Simulation summary

Crystal & Symmetry & System & Functional & Bulk elastic modulus [GPa] & experiment \\
\hline
RbLiSb2O6 & R-3, no. 148 & - & r2SCAN+rVV10 & 83 & - \\
Ag3AuTe2 & P-1, no. 2 & - & r2SCAN+rVV10 & 38 & Ag3AuTe2 (cubic petzite, I4132): bulk modulus = 52 GPa (powder, high-pressure XRD) \\
PaPtSi & I41md, no. 109 & - & r²SCAN & 165 & - \\
ZnVP2O7 & P21/c, no. 14 & - & r2SCAN+U & 130 & - \\
LuPd2Zn & Fm-3m, no. 225 & - & GGA-PBE & 110 & - \\
BaCdO2 & Pnma, no. 62 & - & r2SCAN+rVV10 & 99 & - \\
HgAuBr3 & Cc, no. 9 & - & r2SCAN+rVV10 & 17 & - \\
TiCoZnAl4 & P4/mmm, no. 123 & - & r²SCAN & 124 & - \\
GdLuS3 & Cmcm, no. 63 & - & r2SCAN+rVV10 & 86 & - \\
KGdBe2Ge2 & P-3m1, no. 164 & - & r²SCAN & 50 & - \\
Na4OI2 & I4/mmm, no. 139 & - & GGA-PBE & 20 & bulk modulus = 52 GPa (tetragonal) \\
Te4O11F2 & C2221, no. 20 & - & r²SCAN & 135 & - \\
Tl2PbZrS4 & C2/c, no. 15 & - & r2SCAN+rVV10 & 49 & - \\
sodium metagallate & I-42d, no. 122 & - & r2SCAN+rVV10 & 75 & - \\
CoZnGe & Pnma & - & r²SCAN & 136 & - \\
Rh5Be3Zn2 & P4/mmm, no. 123 & - & r²SCAN & 212 & - \\
thorium & Fm-3m, no. 225 & nonmagnetic calculation & r²SCAN & 56 & Th (Fm-3m): bulk modulus = 57.3 GPa (298 K, Birch equation fit, high-pressure XRD) \\
MnZrS2 & P63/mmc, no. 194 & - & r²SCAN & 108 & - \\
ZrTiGe & P4/nmm & - & r²SCAN & 131 & - \\
CaHfO2(OH)2 & Pnc2, no. 30 & nonmagnetic calculation & r2SCAN+rVV10 & 131 & - \\
α′-NaV2O5 & - & - & r2SCAN+rVV10 & 66 & - \\
half-Heusler ScNiBi & - & - & r2SCAN+rVV10 & 103 & - \\
MoNiAs & Pnma & - & GGA-PBE & 204 & - \\
TiAl3-type HfGa3 & - & - & GGA-PBE & 101 & - \\
NaCaAu2Sb2 & P3m1, no. 156 & - & r2SCAN+rVV10 & 63 & - \\
AlCrF6 & Imma, no. 74 & - & r²SCAN & 72 & - \\
α-Eu2GeS4 & - & - & r²SCAN & 21 & - \\
Ir2Si & Pnma, no. 62 & - & r²SCAN & 303 & - \\
TlUO3 & Fd-3m, no. 227 & - & r²SCAN & 97 & - \\
BaSrAuN & Cmcm, no. 63 & - & r2SCAN+rVV10 & 49 & - \\
CeBC & Cmcm, no. 63 & - & r²SCAN & 140 & - \\
MgZr2In5 & I4/mmm & - & r²SCAN & 82 & - \\